Calculated properties

Within DFT (PBE), the W-Co compound WCo (space group P6̄m2, hexagonal) is found to have a formation energy from the elements of 0.23 eV per atom.
When bulk Ag2O (Pn-3m) is measured, the band gap is 1.2 eV (300 K). the (111) cubic argentous oxide surface (5.6 Å thick film) was studied in HSE06 hybrid DFT, where its theoretical band gap Eg equals 1.58 eV.
An Al substitutional on Ge (Al_{Ge}) in a sheet of GeTiO₃ (1-in-6 replacement) was studied in DFT (PBEsol), where its total spin moment ms of the cell equals 1 μ_B and its largest single-site spin moment (m_max) equals 0.138 μ_B.
CsRbO₆Cl₂ (space group R3m, rhombohedral) was studied in PBE+D3 (remark: doubtful: it relaxed to a cell whose proportions differ from the given one's by over 8%), where its bulk modulus B0 equals 22 GPa.
A Ga substitutional on vanadium (Ga_{V}) in titanium vanadium sulfide (TiVS₄) (space group P3̄m1, trigonal) ((0001)-oriented, in-plane biaxial strain of -2.4%, 1 of 4 sites doped) was studied in PBE+D3(BJ), where its mean density of states in a window of roughly ±0.4 eV centred on EF equals 0.390 states/eV per atom, its spin polarization ratio near the Fermi energy equals 13.16 % and its largest single-site spin moment (m_max) equals 0.288 μ_B.
Substitutional Sb (Sb_{Se}) in elemental selenium (space group P3₁21, trigonal) (1-in-27 replacement) was studied in DFT-LDA, where its substitution energy E_sub equals 0.00 eV.
Li4SrN2 (space group I41/amd) was studied in DFT (PBEsol), where its effective mass of electrons equals 0.27 m_e.
Experimentally, Sb (Fm-3m) has a volume of 24.49 Å³/atom (diffraction). elemental antimony (space group Fm3̄m, cubic) was studied in DFT-LDA, where its volume per atom equals 25.9 Å³ per atom.
The neutral Pd vacancy (V_{Pd}) in Mn-Pd-Li compound MnPd₂Li (space group Fm3̄m, cubic) (32-atom supercell, referenced to the pure elements) was studied in PET-OMat-S (machine-learned potential), where its formation energy equals 1.65 eV.
Within DFT (PBE), the (0001) surface of δ-Ni2Al3 (space group P-3m1) (9.8 Å film) is found to have an E_surf of 1.68 J/m².
Within PBE+D3(BJ), the neutral S vacancy (V_{S}) (site 1 of 3) in Ti₂S₃Se (space group P3m1, trigonal) (24-atom supercell, referenced to the pure elements) is found to have a formation energy of 3.10 eV.
the Cr-Ni compound CrNi₃ (space group I4/mmm, tetragonal) was studied in MEAM (force field) (remark: not the ground state), where its volume per atom equals 11.1 Å³ per atom.